Simulation summary

Within GFN1-xTB (tight binding), Ge7Si [P3m1] (-1% biaxial strain in the (0001) plane) is found to have a volume of 23.7 A^3/atom.

Within PET-OMAD-S (machine-learned potential), hexagonal Ta₂AsP [P6̄m2, No. 187] (P6̄m2 site ordering, fraction of unlike pairs = 25%) is found to have a volume of 16.3 A^3/atom.

Within PBE, monoclinic HfSi₂N₄ [Cc, No. 9] is found to have a volume of 10.9 A^3/atom.

Within PBE, CuZnAlP2 [Pmmm] is found to have a volume of 18.2 A^3/atom.

Ru2NiCu2 [Immm] was studied in SevenNet-0 (machine-learned potential) (remark: doubtful: it relaxed to a cell whose proportions differ from the given one's by over 8%), where its volume equals 12.5 A^3/atom.

Within SevenNet-0 (machine-learned potential), tetragonal Pb₂TiRuO₆ [P4/mmm, No. 123] is found to have a volume of 12.6 A^3/atom.

Within PBEsol, L10 PtNi (at 8 gigapascals) is found to have a volume of 12.4 A^3/atom.

tetragonal Ba₃ZrTi₂O₉ [P4mm, No. 99] (at 15 gigapascals) was studied in rigid-ion Morse (force field), where its volume equals 12.6 A^3/atom.

In experiments on MgO (Fm-3m), the volume is 9.33 Å³/atom (diffraction). zinc blende MgO was studied in PET-OMat-S (machine-learned potential), where its volume equals 12.3 A^3/atom.

Within PBEsol, tetragonal WCrO₆ [P4cc, No. 103] (at 2.5 gigapascals) (remark: doubtful) is found to have a volume of 12.0 A^3/atom.

hexagonal WMoSe₄ [P6̄m2, No. 187] (under biaxial strain of +2% in the (0001) plane) was studied in GFN1-xTB (tight binding), where its volume equals 20.0 A^3/atom.

Experiment gives Ni2CuSn (Fm-3m) at ambient pressure a volume of 13.05 Å³/atom (diffraction). orthorhombic Ni₂CuSn [Amm2, No. 38] (at 1.5 gigapascals) was studied in CHGNet 0.3.0 (machine-learned potential), where its volume equals 13.2 A^3/atom.

Within PBEsol, trigonal SrZn₂P₂ [P3̄m1, No. 164] is found to have a volume of 19.9 A^3/atom.

tetragonal BaCaTi₂O₆ [I4̄2m, No. 121] was studied in rigid-ion Morse (force field) (remark: doubtful), where its volume equals 12.2 A^3/atom.

orthorhombic BaFe₂V₂O₉ [Cmc2₁, No. 36] was studied in PBE+U, where its volume equals 15.1 A^3/atom.

In experiments on WO2 (P21/c), the volume is 11.09 Å³/atom (diffraction). rutile WO2 [P42/mnm] was studied in PBEsol, where its volume equals 11.0 A^3/atom.

Within PBEsol, WGeSi [I4mm] is found to have a volume of 14.1 A^3/atom.

Experimentally, unstrained CdF2 (Fm-3m) has a volume of 13.03 Å³/atom (diffraction). fluorite CdF₂ [Fm3̄m, No. 225] (under biaxial strain of -3.6% in the (001) plane) was studied in PBE, where its volume equals 13.2 A^3/atom.

Within GFN1-xTB (tight binding), rhombohedral Ti₂CN [R3̄m, No. 166] (at 2.5 gigapascals) is found to have a volume of 9.4 A^3/atom.

Within SevenNet-l3i5 (machine-learned potential), LaMnRuSi2 [I-4m2] (-1.5% uniaxial strain along [100]) is found to have a volume of 17.6 A^3/atom.

Within MACE-MPA-0 (machine-learned potential), monoclinic GaAlB₂N₄ [Cm, No. 8] is found to have a volume of 8.4 A^3/atom.

Within rev-vdW-DF2, trigonal HfZrS₃Se [P3m1, No. 156] is found to have a volume of 22.9 A^3/atom.

orthorhombic BaSr₂Ti₃O₉ [Cmmm, No. 65] was studied in PBE, where its volume equals 12.5 A^3/atom.

Al4B4Sb5As3 [P3m1] was studied in LDA, where its volume equals 21.0 A^3/atom.

Experiment gives unstrained ZrSi (Pnma) a volume of 17.41 Å³/atom (diffraction). Within PBEsol, alpha-ZrSi [Pnma] (-1.5% biaxial strain in the (001) plane) is found to have a volume of 16.9 A^3/atom.

Within LDA, TiMoS2Te2 [P-6m2] (+0.75% biaxial strain in the (0001) plane) is found to have a volume of 20.9 A^3/atom.

As measured, S (Fddd) has a volume of 25.76 Å³/atom (298 K, diffraction). trigonal S [P3₁21, No. 152] was studied in PBE (remark: doubtful: it relaxed to a cell whose proportions differ from the given one's by over 8%), where its volume equals 33.1 A^3/atom.

In the lab, TaC (Fm-3m) shows a volume of 11.04 Å³/atom (diffraction). rock-salt TaC [Fm-3m] was studied in revPBE, where its volume equals 11.3 A^3/atom.

In the lab, unstrained LaRhAs (I41md) shows a volume of 21.84 Å³/atom (diffraction). Within r2SCAN, tetragonal LaRhAs [I4₁md, No. 109] (+1.5% uniaxial strain parallel to [110]) is found to have a volume of 22.1 A^3/atom.

Within PBEsol, monoclinic GaAlAs₂ [Cm, No. 8] (under biaxial strain of -0.8% in the (100) plane) is found to have a volume of 22.7 A^3/atom.

As measured, Ta (Im-3m) has a volume of 18.06 Å³/atom (diffraction). bcc Ta was studied in r2SCAN, where its volume equals 18.2 A^3/atom.

Within revTPSS, orthorhombic Ti₃VGe₄Si₄ [Imm2, No. 44] is found to have a volume of 14.4 A^3/atom.